With PBEsol, we obtain for delta′-NbN in P6_3/mmc, #194 (input structure: variant 2 in space group P63/mmc) (remark: doubtful: it includes the strain energy of another functional's geometry) an energy relative to the P63/mmc (form 1) structure of -180.0 meV/atom.
Calculations on tetragonal Pt6InSb in P4/mmm, #123 with PET-MAD-S 1.6 (machine-learned potential) yield a shear modulus (Hill average) of 55.14 GPa, a Young's modulus (Hill average) of 149.5 GPa, an elastic constant C11 of 229.9 GPa, an elastic constant C12 of 145.8 GPa, an elastic constant C13 of 142.9 GPa and an elastic constant C33 of 228.4 GPa.
Calculations on tetragonal NbWCr2N2 in P4/nmm, #129 (P4/nmm configuration, 0% heteroatomic pairs) with PBE yield a density of states within about 0.4 eV of the Fermi level of 0.470 states/eV per atom and an energy relative to the P4/nmm order with 50% unlike pairs of 0.646 meV/atom.
With PBEsol, we obtain for cubic VIr3 in Pm-3m, #221 an elastic constant C44 of 290.1 GPa, a Poisson's ratio (Hill average) of 0.228, a longitudinal speed of sound in a polycrystal of 5.924 km/s, a transverse speed of sound in a polycrystal of 3.515 km/s and an elastic Debye temperature of 484.9 K.
With PBE, we obtain for Ruddlesden-Popper Ba2SnO4 (-3.6% biaxial strain parallel to (001), zero out-of-plane strain) a mean distance to the nearest neighbour of 2.218 Å, a shortest distance from Sn to its first shell of neighbours of 2.029 Å and a longest distance from Sn to its first shell of neighbours of 2.098 Å.
Calculations on tetragonal HfZr3O8 in I-42m, #121 (+1.6% biaxial strain parallel to (110), zero out-of-plane strain) with PBE yield an electron effective mass of 0.99 m_e.
With SevenNet-0+D3(BJ) (machine-learned potential), we obtain for rhombohedral AsSbSe2Te in R3m, #160 a bulk modulus of 47 GPa.
Calculations on trigonal Mg2ZnO3 in P-3m1, #164 (-0.75% isotropic strain within the (0001) plane) with PBEsol yield a strain normal to the (0001) plane of 0.402 %.
With PBEsol, we obtain for tetragonal TlAlH4 in I4/mcm, #140 a volume of 11.5 Å³/atom.
Experiment gives CdO (monteponite, Fm-3m) a bulk modulus of 148 GPa (298 K, isothermal, K' fixed at 4). With PBEsol, we obtain for zinc blende CdO a bulk modulus of 105 GPa.
With PET-MAD-S 1.6 (machine-learned potential), we obtain for trigonal Ge2Sn9C in P3m1, #156 a lowest optical phonon at the zone centre (negative if imaginary) of 20.79 cm⁻¹.
With LDA, we obtain for tetragonal Ag2PbPAs in P4mm, #99 a volume of 23.0 Å³/atom.
With LDA, we obtain for hexagonal NbS2 in P6_3/mmc, #194 a density of states within about 0.2 eV of the Fermi level of 0.837 states/eV per atom.
With PBEsol, we obtain for orthorhombic HfCr3N4 in Cmmm, #65 (in the unit cell of HfTi3N4) a theoretical band gap of 0.00 eV.
With r²SCAN, we obtain for monoclinic LiCrP2O7 in P2_1, #4 a largest spin moment on one atom of 2.870 μB.
With r²SCAN, we obtain for orthorhombic NbWCN in Pmn2_1, #31 (remark: doubtful: it includes the strain energy of another functional's geometry) a formation energy of -0.68 eV/atom.
In experiments on Bi8Te9 (R-3m), the volume is 34.02 Å³/atom (diffraction). Calculations on rhombohedral Bi8Te9 in R-3m, #166 with LDA yield a volume of 33.2 Å³/atom.
Calculations on rhombohedral ZnCl2 in R-3m, #166 with rev-vdW-DF2 (remark: doubtful) yield a hole mass (harmonic mean over directions) of 1.558 m_e.
Calculations on fcc Cu with rSCAN yield a density of states within about 0.2 eV of the Fermi level of 0.283 states/eV per atom and a mean Fermi velocity of 11.56 10⁵ m/s.
Calculations on rhombohedral Sc3GaO6 in R3, #146 (+3% isotropic strain within the (11-20) plane) with vdW-DF yield a theoretical smallest direct gap of 4.244 eV.
With r²SCAN, we obtain for a sheet of ReSeTe a density of states within about 0.2 eV of the Fermi level of 0.762 states/eV per atom.
Calculations on cubic K2SnBr6 in Fm-3m (-0.5% biaxial strain in the (110) plane) with RPBE yield a volume of 36.5 Å³/atom.
Calculations on rhombohedral AgCuCl2 in R-3m, #166 with GFN1-xTB (tight binding) (remark: without LO-TO splitting) yield a highest zone-center phonon of 245 cm-1.
Calculations on orthorhombic Cu6SnSb in Pmm2, #25 ([001] axis strained by +3%, remaining dimensions unchanged) with PBE yield a mean distance to the nearest neighbour of 2.663 Å, a shortest distance from Cu to its first shell of neighbours of 2.614 Å and a longest distance from Cu to its first shell of neighbours of 3.217 Å.